Simulation summary

Task: estimate the DFT-r2SCAN result for Ba4Se2BrCl3 [Cm].
Answer: mean distance from the Ba site to its 6 nearest neighbours 3.251 Å

Q: What does DFT-PBEsol give for CaAg2Te2 (calcium silver telluride) [P-3m1] (remark: doubtful)?
A: The mean electronic relative permittivity is 9.963 and the long-wavelength refractive index (mean over directions) is 3.156.

Task: estimate the BLYP result for Mn2GeSiAs4 [I-4] (remark: not the ground state).
Answer: density of states within about 0.4 eV of the Fermi level 0.505 states/eV per atom, spin polarisation near the Fermi level -24.55 % and largest spin moment on one atom 4.033 μB

Q: What does TM give for AlInTeS5 [P1]?
A: The volume is 24.9 Å³/atom.

Task: estimate the DFT-PBEsol result for Cs2KCl3 (cesium potassium chloride) [P-3m1].
Answer: elastic constant C33 22.56 GPa, elastic constant C44 12.02 GPa, Poisson's ratio (Hill average) 0.295, longitudinal speed of sound in a polycrystal 2.889 km/s, transverse speed of sound in a polycrystal 1.559 km/s and elastic Debye temperature 155.1 K

Task: estimate the PBEsol+SOC result for CsPbCO3F [P-6m2] (+0.5% biaxial strain in the (0001) plane) (remark: without LO-TO splitting).
Answer: highest zone-center phonon 1404 cm-1
When unstrained CsPbCO3F (P-6m2) is measured, the highest zone-centre phonon is 1407 cm⁻¹ (vibrational spectroscopy).

Q: What does N12 give for Li2MgPbSe3S [P1] (remark: doubtful)?
A: The electron effective mass is 0.33 m_e.

Q: What does DFT-r2SCAN give for the Ta-Ru compound TaRu2 [P63/mmc]?
A: The density of states within about 0.2 eV of the Fermi level is 0.873 states/eV per atom.

Task: estimate the GW (G0W0 from r²SCAN) result for InGaAl2Sb4 (indium gallium aluminum antimonide) [P-42m].
Answer: computed band gap 0.98 eV

Task: estimate the DFT-HSE06 result for Hg2SnGeAs3P [P1].
Answer: energy of mixing from Hg2SnGeP4 and Hg2SnGeAs4 in the I-4 structure 3.604 meV/atom

Task: estimate the evGW@r²SCAN result for Li2MgH4 [I4/mmm].
Answer: computed smallest direct gap 7.332 eV

Q: What does r²SCAN-L give for LuN (lutetium nitride) [F-43m]?
A: The computed smallest direct gap is 2.440 eV.
In the lab, LuN (Fm-3m) shows a smallest direct gap of 1.55 eV (optical absorption edge).